| crystal | space group | system | observed | method | remark | result |
|---|---|---|---|---|---|---|
| tetragonal Al2GaAs3 | No. 119 | - | - | PBE+D3(BJ) | - | formation energy per atom -0.38 eV per atom |
| Pb2ZrTiO6 | P4mm | - | - | DFT (PBEsol) | - | total-energy difference E − E_P4/mmm -47.24 meV/atom |
| orthorhombic Ir2CoPtAl4 | No. 65 | - | - | DFT (r2SCAN) | - | crystallographic density D_x 11.72 g cm⁻³; mean nearest-neighbor separation 2.543 Å; lattice constant a 5.927 Å; cell length b 11.95 Å; lattice constant c 2.988 Å; mean Ir-site bond distance (CN = 14) 2.762 Å |
| trigonal ZrHf2C3 | No. 164 | - | - | DFT-LDA | - | DOS near E_F (about ±0.2 eV) 0.144 states/eV per atom |
| rock salt silver(I) bromide | No. 225 | +0.5% biaxial strain in the (111) plane | unstrained AgBr (Fm-3m): volume = 24.04 Å³/atom (diffraction) | GFN1-xTB (tight binding) | - | atomic volume 25.2 A^3/atom |
| trigonal nickel dichloride | No. 164 | - | - | MACE-MPA-0 (machine-learned potential) | doubtful: it includes the strain energy of another functional's geometry | total-energy difference E − E_R-3m 7.38 meV/atom |
| Nb2CrFe | P4/mmm | - | - | DFT (PBE) | - | formation energy per atom -0.04 eV per atom |
| AlB2 | P6/mmm | on the lattice of MgB2 | unstrained AlB2 (P6/mmm): bulk modulus = 170 GPa | PET-OMAD-S (machine-learned potential) | - | bulk elastic modulus 122 GPa |
| hexagonal LaH2F | No. 191 | +2% uniaxial strain along [11-20] | - | MS2 | - | atomic volume 17.7 A^3/atom |
| trigonal Sc2InGaSe6 | No. 164 | - | - | PET-MAD-S 1.6 (machine-learned potential) | - | formation energy per atom -1.03 eV per atom |
| zinc-blende GaAs | F-43m | -1% uniaxial strain along [111] | - | GFN1-xTB (tight binding) | - | strain energy 0.626 meV/atom; σ_uniaxial (tensile > 0) -0.854 GPa |
| zinc blende aluminium phosphide | - | +1.6% biaxial strain in the (110) plane | - | DFT (PBE) | - | atomic volume 21.3 A^3/atom |
| orthorhombic SiC3 | No. 44 | +1% uniaxial strain along [100] | - | HSE06@PBE | - | calculated lowest direct bandgap 2.188 eV |
| SnGeSSe3 | - | ultrathin sheet | - | DFT (r2SCAN) | doubtful | CBM depth below vacuum 5.53 eV |
| monoclinic K3TaNb2O9 | No. 8 | +2% biaxial strain in the (100) plane | - | DFT (PBEsol) | - | conduction-band effective mass 0.61 m_0 |
| rhombohedral trimanganese tellurate | No. 148 | - | volume = 12.11 Å³/atom (293 K, diffraction) | MACE-MPA-0 (machine-learned potential) | - | atomic volume 12.8 A^3/atom |
| orthorhombic PtRuGeSi | No. 26 | - | - | DFT (PBEsol) | - | crystallographic density D_x 11.30 g cm⁻³; mean nearest-neighbor separation 2.430 Å; lattice constant a 3.186 Å; cell length b 6.427 Å; lattice constant c 5.699 Å; mean Ru-site bond distance (CN = 10) 2.657 Å |
| BiSbI6 | - | ultrathin sheet, +1% uniaxial strain along a shortest lattice vector | - | DFT (PBE) | - | strain energy 0.172 meV/atom; uniaxial stress (tension positive) 0.097 N/m |
| CsCl-type PtAl | - | - | - | DFT (PBEsol) | - | atomic volume 14.3 A^3/atom |
| cubic LiZrPt2 | No. 225 | at 4 GPa | - | DFT (PBE) | - | DOS near E_F (about ±0.2 eV) 0.467 states/eV per atom; mean Fermi speed 7.561 10⁵ m/s |
| trigonal Mo2S2SeTe | No. 156 | +2.4% biaxial strain in the (0001) plane | - | DFT (r2SCAN) | - | calculated E_g 0.00 eV |
| Mg2SiO4 | Fd-3m | - | highest zone-centre phonon = 837 cm⁻¹ (spinel, powder, micro-Raman) | DFT (PBEsol) | without LO-TO splitting | top zone-centre optical mode 810 cm-1 |
| monoclinic HfZrS2TeSe | No. 6 | - | - | CHGNet 0.3.0+D3(BJ) (machine-learned potential) | - | atomic volume 24.3 A^3/atom |
| monoclinic Pb2ZrSnO6 | No. 8 | - | - | vdW-DF2 | - | orientationally averaged effective hole mass (harmonic average) 1.905 m_0 |
| orthorhombic Cd3PSb | No. 25 | +1% biaxial strain in the (001) plane | - | DFT (PBEsol) | - | atomic volume 26.4 A^3/atom |
| HAlO2 | - | ultrathin sheet, -1.2% uniaxial strain in its plane, at right angles to a shortest lattice vector | - | DFT (PBE) | doubtful: the differences between the cells may be largely numerical noise or rounding | orientationally averaged effective hole mass (harmonic average) 0.771 m_0 |
| monoclinic Sc4YInN6 | No. 6 | - | - | DFT-LDA | - | conduction-band effective mass 0.24 m_0 |
| Fe3Co5 | Pmm2 | +1.5% uniaxial strain along [001] | - | EAM (force field) | - | strain energy 1.203 meV/atom; σ_uniaxial (tensile > 0) 2.424 GPa |
| SnGeBi4S8 | - | ultrathin sheet | - | hybrid DFT (HSE06) | - | calculated lowest direct bandgap 1.338 eV |
| Sc2PbSnO6 | R3 | - | - | DFT (PBEsol) | - | calculated E_g 2.26 eV |
| rhombohedral Mn3SnC | No. 166 | - | - | MACE-MPA-0 (machine-learned potential) | doubtful | atomic volume 12.4 A^3/atom |
| monoclinic Mg2GeSiN4 | No. 7 | - | - | MACE-MPA-0 (machine-learned potential) | - | Voigt–Reuss–Hill shear modulus 92.41 GPa; Young's modulus (Voigt–Reuss–Hill average) 231.5 GPa; VRH Poisson's ratio 0.252; polycrystalline longitudinal sound velocity 8.682 km/s; v_t (polycrystal) 4.996 km/s; θ_D from the mean sound velocity 731.5 K |